[GGA-PBE] Ba2Cu3O4Br2 (space group I4/mmm), compare: mixture: DFT-PBE atomic volume = 21.41 Å³/atom, formation energy ΔEf at the Perdew–Burke–Ernzerhof level = -1.442 eV per atom, largest local magnetic moment in PBE = 0.40 Bohr magnetons [expt.: volume = 20.31 Å³/atom (diffraction)]
[r2SCAN meta-GGA] HfFe5 (space group F-43m): volume = 13 Å³/atom
[r2SCAN meta-GGA] Ba2YBiO6 (space group R-3): O2 release energy = 3.94 eV per molecule, mass loss as O2 in the first decomposition step = 2.4 %
[HSEsol] chalcopyrite silver indium diselenide: calculated energy band gap = 0.8 eV [expt.: band gap = 1.22 eV (chalcopyrite, 300 K, optical absorption)]
[r2SCAN+U] LiMnVF6 (space group P4_2nm): net magnetic moment μ = 0.0 μB/atom
[GGA-PBE] Mg4Pd (space group P4/nbm): formation energy per atom = -0.2 eV per atom
[r2SCAN+rVV10] half-Heusler ErNiSb (space group F-43m): energy released on N2 uptake = 3.55 eV per molecule
[r2SCAN meta-GGA] Mn4Si3C (space group P-43m): ρ = 3.78 g/cc, cohesion energy = 3.79 eV per atom, Fermi-level density of states = 0.499 per eV per atom